Formula & Symmetry & Case & lab value & Theory & Remark & Volume [Å³/atom] \\
\hline
Mg2Si & Pnma & - & Mg2Si (Fm-3m): volume = 21.22 Å³/atom (diffraction) & BEEF-vdW & - & 20 \\
ordered In$_{0.5}$Ga$_{0.5}$Se$_{0.75}$S$_{0.25}$ & No. 42 & - & - & PET-MAD-S 1.6 (machine-learned potential) & - & 26 \\
Mo$_{3}$PbO$_{8}$ & No. 71 & - & - & SevenNet-l3i5 (machine-learned potential) & - & 13 \\
MnRuRhGa & No. 160 & at 12 GPa & - & DFT (PBEsol) & - & 13 \\
Zn$_{2}$SbMn$_{3}$O$_{8}$ & No. 166 & - & - & HSE06 hybrid DFT & not the ground state & 12 \\
Ta$_{2}$Cu & No. 69 & - & - & vdW-DF-cx & - & 16 \\
Sc2InSe & R3m & - & - & optB88-vdW & - & 23 \\
Ni$_{3}$Co$_{4}$Pt$_{3}$ & No. 156 & - & - & DFT (PBEsol) & - & 12 \\
ZrSn3Te8 & Cm & - & - & r²SCAN+D3(BJ) & - & 32 \\
PdCuSn$_{4}$ & No. 123 & +0.75% uniaxial strain along [001] & - & PET-OMat-S (machine-learned potential) & - & 23 \\
Sr$_{2}$HfPbO$_{6}$ & No. 146 & - & - & r2SCAN meta-GGA & doubtful & 14 \\
Sr$_{2}$CaRuO$_{6}$ & No. 87 & -1.6% biaxial strain in the (001) plane & - & HSE06 hybrid DFT & - & 13 \\
BeTe & No. 216 & +0.8% biaxial strain in the (111) plane & - & r2SCAN meta-GGA & - & 23 \\
CaCoS$_{2}$O$_{8}$ & No. 12 & -1% uniaxial strain along [100] & - & HSE06 hybrid DFT & - & 12 \\
M-GdNbO$_{4}$ & - & +3% biaxial strain in the (001) plane & - & SevenNet-0 (machine-learned potential) & doubtful & 13 \\
TaAs & I41md & -2% uniaxial strain along [100] & - & PET-OMat-S (machine-learned potential) & - & 18 \\
TiAg2Al5 & I4/mmm & - & - & BEEF-vdW & - & 17 \\
MgHg$_{2}$Te$_{3}$ & No. 44 & - & - & r2SCAN meta-GGA & - & 35 \\
Ag & Im-3m & - & Ag (Fm-3m): volume = 17.05 Å³/atom (293 K, diffraction) & SCC-DFTB (tight binding) & - & 19 \\
ordered In$_{0.5}$Ga$_{0.5}$P$_{0.25}$Sb$_{0.75}$ & No. 156 & at 4 GPa & - & DFT (PBEsol) & - & 27 \\
MgPb$_{3}$S$_{3}$Se & No. 160 & +3% biaxial strain in the (0001) plane & - & PET-MAD-S 1.6 (machine-learned potential) & - & 26 \\
PdNiAu$_{6}$ & No. 139 & - & - & PET-OMat-S (machine-learned potential) & - & 17 \\
Pd12Sn3Sb & Fmm2 & - & - & PET-MAD-S 1.6 (machine-learned potential) & - & 16 \\
ordered RuMoSi$_{1.5}$Ge$_{0.5}$ & No. 99 & - & - & DFT (PBEsol) & - & 13 \\